{"compound": "wurtzite zinc oxide", "system": "ε_biax = -1.2% in the (10-10) plane", "experimental value": "unstrained ZnO (wurtzite, P63mc): band gap = 3.2 eV", "method": "GGA-PBEsol", "computed bandgap [eV]": 0.70}
{"compound": "Ca3SiO", "space_group": "Imma", "experimental value": "band gap = 0.87 eV (powder, diffuse reflectance)", "method": "HSE", "computed bandgap [eV]": 0.58}
{"compound": "trigonal TiAs2O6F2", "space_group": "P-3", "method": "GW (G0W0 from HSE06)", "computed bandgap [eV]": 6.46}
{"compound": "orthorhombic InGaPSb", "space_group": "Pmm2", "system": "-1.5% uniaxial deformation along [100]", "method": "HSE", "computed bandgap [eV]": 0.48}
{"compound": "monoclinic Sr4Br3Cl5", "space_group": "Pm", "system": "shear strain of +5.4% between the [100] and [010] directions", "method": "TM", "computed bandgap [eV]": 4.96}
{"compound": "tetragonal AuAgCu2", "space_group": "P4/mmm", "method": "HSE", "computed bandgap [eV]": 0.00}
{"compound": "BaY3Al8", "space_group": "P3m1", "method": "HSE", "computed bandgap [eV]": 0.00}
{"compound": "rhombohedral Bi2Te3", "space_group": "R-3m", "experimental value": "band gap = 0.13 eV (rhombohedral tetradymite, earlier experiments)", "method": "vdW-DF-C09", "computed bandgap [eV]": 0.29}
{"compound": "wurtzite beryllium selenide", "space_group": "P6_3mc", "system": "ε_biax = +1.5% in the (11-20) plane", "experimental value": "unstrained BeSe (adamantine, F-43m): band gap = 4.3 eV (300 K)", "method": "HSE", "computed bandgap [eV]": 4.08}
{"compound": "monoclinic Cu2AlInW4O16", "space_group": "C2", "method": "r²SCAN", "computed bandgap [eV]": 0.93}
{"compound": "tetragonal lead titanate", "method": "HSE", "computed bandgap [eV]": 3.06}
{"compound": "hexagonal YCu2Si", "space_group": "P6_3/mmc", "method": "HSE", "computed bandgap [eV]": 0.00}
{"compound": "LaYO3", "space_group": "P-3m1", "method": "mBJ", "computed bandgap [eV]": 4.98}
{"compound": "trigonal RbLiZrF6", "space_group": "P312", "system": "in the CsLiZrF6 lattice", "method": "HSE", "computed bandgap [eV]": 9.13}
{"compound": "MgO2", "space_group": "Immm", "experimental value": "MgO2 (Pa-3): optical gap = 4.41 eV (nanostructure, UV-Vis absorption)", "method": "optB88-vdW", "computed bandgap [eV]": 1.43}
{"compound": "K3BiSe4", "space_group": "C2/m", "system": "on the lattice of Ag3BiSe4", "method": "DFT-LDA", "computed bandgap [eV]": 0.00}
{"compound": "orthorhombic Ca3Pd6SnPb2", "space_group": "Immm", "method": "r²SCAN", "computed bandgap [eV]": 0.00}
{"compound": "CaAg5", "space_group": "P6/mmm", "method": "HSE", "computed bandgap [eV]": 0.00}
{"compound": "ScPdAs", "space_group": "F-43m", "system": "on the lattice of ScPdSb", "method": "r2SCANh", "computed bandgap [eV]": 0.45}
{"compound": "CaAuAl", "space_group": "P-62m", "system": "on the lattice of CaCuAl", "method": "GGA-PBEsol", "computed bandgap [eV]": 0.00}
{"compound": "orthorhombic hafnium titanate", "space_group": "Pmn2_1", "experimental value": "HfTiO4 (orthorhombic, Pbcn): optical gap = 3.42 eV (film, as deposited, indirect allowed transition, XPS Hf:Ti 0.48:0.52, optical absorption)", "method": "HSE", "computed bandgap [eV]": 4.05}
{"compound": "Ti2N2O", "space_group": "I4/mmm", "system": "on the lattice of Zr2N2O", "method": "HSE", "computed bandgap [eV]": 1.83}
{"compound": "rhombohedral CaBi2HfO6", "space_group": "R3", "system": "ε_biax = -3.6% in the (0001) plane", "method": "GW (G0W0 from r2SCAN)", "computed bandgap [eV]": 4.37}
{"compound": "trigonal BaSrAl2Ga2O8", "space_group": "P-3", "method": "HSE", "computed bandgap [eV]": 5.41}